First-principles data

According to DFT (PBE), YAgF4 (space group R-3m, No. 166) has a calculated E_g of 2.3 eV.
According to DFT (PBEsol), In6N2P2SbAs (space group P3m1) (2 + 2 superlattice) has a volume of 24 Å³ per atom.
At the DFT (LDA) level, AgGaO2 (space group P3m1) shows an E_f of -1.2 eV per atom.
According to DFT (PBEsol), ordered AgAl0.5In0.5Te2 (space group I-4, No. 82) (1/1 superlattice) (remark: doubtful: it includes the strain energy of another functional's geometry) has an E_f of -0.2 eV per atom.
At the PET-OMat-S (machine-learned potential) level, BiAlGaSb (space group P3m1, No. 156) (1/1 superlattice) shows a volume of 32 Å³ per atom.
According to DFT (PBE), ordered Mo0.5W0.5Si2 (space group Pmmn, No. 59) (2/2 superlattice) has an electronic DOS in a window of about ±0.4 eV centered on the Fermi energy of 0.125 states/eV per atom.
According to DFT (PBE), Pb2ZrTiO6 (space group P4mm) (1 + 1 superlattice) has a volume of 14 Å³ per atom.
At the DFT (PBE) level, AlCuCoAs (space group Pmn21, No. 31) shows a calculated E_g of 0.0 eV.
At the DFT (PBE) level, ordered GaAs0.5P0.5 (space group P-4m2, No. 115) (3/3 superlattice) shows a volume of 22 Å³ per atom.
According to SevenNet-l3i5 (machine-learned potential), MgSiO3 (space group C2/m, No. 12) has a volume of 9 Å³ per atom. Measurements on MgSiO3 (Pbca) find a volume of 10.43 Å³/atom (diffraction).
According to GW (G₀W₀@LDA), CsNaS (space group P4/nmm) has a calculated E_g of 3.5 eV.
According to HSE06@PBE, ordered Rb0.5K0.5NbO3 (space group Pma2, No. 28) (2/2 superlattice) has a calculated E_g of 3.6 eV.
At the DFT (LDA) level, a 2D form of WS2 shows an ionisation energy of 5.9 eV.
At the HSE06@PBE level, BiLaTe2F2 (space group P3m1, No. 156) (2/2 superlattice) shows a calculated E_g of 1.2 eV.
According to DFT (PBEsol), NiCo2Fe (space group P3m1, No. 156) has an electronic DOS in a window of about ±0.4 eV centered on the Fermi energy of 1.070 states/eV per atom, a spin polarization around the Fermi energy of -34.81 % and a largest on-site spin moment of 2.272 μ_B.
According to DFT (LDA), a 2D form of SnSe2 has an EA of 5.4 eV.
At the DFT (PBEsol) level, InBNAs (space group R3m, No. 160) shows an E_f of -0.1 eV per atom.
At the hybrid DFT (HSE06) level, a 2D form of WSe2 (bilayer, 180° twist, Se above a hollow site) shows a calculated E_g of 2.0 eV.
According to PBE+D3(BJ), SrH2 (space group Fm-3m, No. 225) has a v_L (polycrystal) of 4.853 km s⁻¹, an isotropic aggregate V_S of 2.906 km s⁻¹ and a θ_D from the mean sound velocity of 377.4 K.
According to rev-vdW-DF2, ordered W0.5Mo0.5SeS (space group P-6m2, No. 187) (2/2 superlattice) has a G_Hill of 36.97 GPa, a Young's modulus (Voigt–Reuss–Hill average) of 90.00 GPa, an elastic tensor component C11 of 206.3 GPa, an elastic tensor component C12 of 47.23 GPa, an elastic tensor component C13 of 10.87 GPa and an elastic tensor component C33 of 48.90 GPa.
According to DFT (PBEsol), ordered BaTe0.5Se0.5 (space group P4/mmm, No. 123) (3/3 superlattice) has a volume of 39 Å³ per atom.
At the DFT (LDA) level, ordered Mo3Si0.5Ge0.5 (space group F4132, No. 210) (2/2 superlattice) shows an electronic DOS in a window of about ±0.4 eV centered on the Fermi energy of 0.445 states/eV per atom.
At the DFT (PBEsol) level, ReNb2 (space group Fmmm, No. 69) shows a volume of 16 Å³ per atom.
According to DFT (PBEsol), ZrTiNbN3 (space group P3m1) has an E_f of -1.7 eV per atom.